Simulation summary

Crystal & Space group & Method & Result & experiment \\
\hline
Sn4Hg2S3Te3 & Pm & hybrid DFT (HSE06) & cell length a 7.576 Å; b-axis lattice constant 4.374 Å; unit-cell parameter c 11.04 Å; theoretical density 6.308 g/cm3; mean NN distance 2.709 Å; cell angle beta (conventional cell) 102.8 ° & - \\
hcp Ba & P63/mmc & DFT (PBEsol) & mean atomic volume 58.3 Å³ per atom & Ba (Im-3m): volume 62.50 Å³/atom (5 K, diffraction) \\